Crystal & Symmetry & System & Method & Remark & Calculated minimum direct band gap [eV] & expt. \\
\hline
GeSb₂Se₄ & #160 & isolated sheet, 1 ML & r2SCAN & - & 0.504 & - \\
(112̄0) Ga₂CS surface & #160 & 10.5 Å thick film & HSE06 & - & 1.888 & - \\
ordered GaSe₀.₂₅S₀.₇₅ & #8 & isolated sheet, thickness of 2 layers & HSE03 & - & 2.674 & - \\
(112̄0) ordered Cd₀.₅Zn₀.₅Te surface & #156 & 6.6 Å thick film & GLLB-SC & - & 3.287 & - \\
reidite (ZrSiO₄) & - & (001) slab, 7.8 Å thick film & PBEsol & - & 4.217 & - \\
(010) Li₃Ga₂AlO₆ surface & #12 & 4.3 Å thick film & PBEsol & - & 2.070 & - \\
W₃S₅Te & #8 & isolated sheet, 1 ML & PBEsol & - & 1.792 & - \\
ordered Mg₀.₅Zn₀.₅H₂O₂ & #10 & isolated sheet, thickness of 2 layers & LDA & - & 3.131 & - \\
InAl2As3 & I-4m2 & (100) surface, 4.1 Å film & PBE0@PBE & - & 3.234 & - \\
alpha-GeTe & R3m & (11-20) surface, 8.3 Å film & HSE06@PBE & - & 1.031 & - \\
(112̄0) Ge₃SSeTe surface & #156 & 4.0 Å thick film & LDA & doubtful: the cells may differ in a second way, such as a distortion that only some of them made, so their differences needn't come from the stated change & 1.054 & - \\
GeBiSbTe₄ & #160 & isolated sheet, thickness of 2 layers & LDA & doubtful: the gap is so narrow that the bands may be crossed or inverted & 0.051 & bulk GeBiSbTe4 (trigonal, R-3m): band gap 0.2 eV \\
orthorhombic GeS & - & isolated sheet, 1 ML & HSE06 & - & 2.533 & bulk GeS (Pnma): smallest direct gap 1.6 eV (single crystal, room-temperature absorption) \\
ZnTe & - & (101̄0) surface slab, ~11 Å thick & PBEsol & - & 1.665 & - \\
InGaNAs & - & (112̄0) surface slab, film thickness ~7 Å, plane indexed on the ordered lattice, P replacing the outermost As atoms & LDA & - & 0.485 & - \\
ordered SnS₀.₅Se₁.₅ & #6 & isolated sheet, 1 ML & HSE06@PBE & - & 1.532 & - \\
YAlO3 & R-3c & (11-20) surface, 5.3 Å film & BLYP & - & 4.122 & - \\
(100) matlockite PbFCl surface & #129 & 8.0 Å thick film & HSE06@PBE & - & 4.899 & bulk PbFCl (P4/nmm): optical gap 4.59 eV (single crystal, transmission edge) \\
(112̄0) ordered Cd₀.₅Zn₀.₅Se₀.₅Te₀.₅ surface & #160 & 6.4 Å thick film & PBEsol & - & 1.541 & - \\
monoclinic GaTe & #12 & isolated sheet, thickness of 2 layers & HSE06@PBE & - & 1.988 & GaTe (C2/m): band gap 1.67 eV (nanostructure, 4 layers, room-temperature photoluminescence peak) \\
(010) Ag₂Se surface & #63 & 15.5 Å thick film & GLLB-SC & - & 1.487 & bulk Ag2Se (P212121): band gap 0.2 eV (polycrystal) \\
(112̄0) ordered Mg₀.₅Zn₀.₅O surface & #166 & 5.9 Å thick film & HSE06@PBE & - & 2.846 & Mg0.5Zn0.5O (alloy, P63mc): band gap 4.5 eV (film) \\
(010) ordered Ga₀.₂Al₀.₈As surface & #8 & 6.0 Å thick film & PBE & - & 0.646 & - \\
MgZnSe2 & P3m1 & (11-20) surface, 8.3 Å film & HSE06@PBE & - & 3.194 & - \\